tetragonal CoCuSn4 (space group P4/mmm) was studied in DFT (r2SCAN), where its volume equals 20.5 Å3/atom.
Within r²SCAN+D3(BJ), alpha-ZrNCl (space group Pmmn) is found to have a volume of 19.7 Å3/atom. As measured, ZrNCl (R-3m) has a volume of 17.29 Å³/atom (diffraction).
monoclinic HfTiNiSi3 (space group Pm) was studied in DFT (PBEsol), where its volume equals 14.6 Å3/atom.
orthorhombic MgNiIn (space group Pnma) was studied in DFT (r2SCAN), where its volume equals 18.8 Å3/atom.
Within DFT (PBEsol), B2 TiCo is found to have a volume of 12.7 Å3/atom.
Within DFT (r2SCAN), Heusler HfPd2Sn (space group Fm-3m) is found to have a volume of 17.6 Å3/atom.
Within DFT (r2SCAN), CsK2OsO4 (space group I-4m2) is found to have a volume of 19.9 Å3/atom.
Within Hartree-Fock, orthorhombic CaMgC3 (space group Pmn21) is found to have a volume of 15.5 Å3/atom.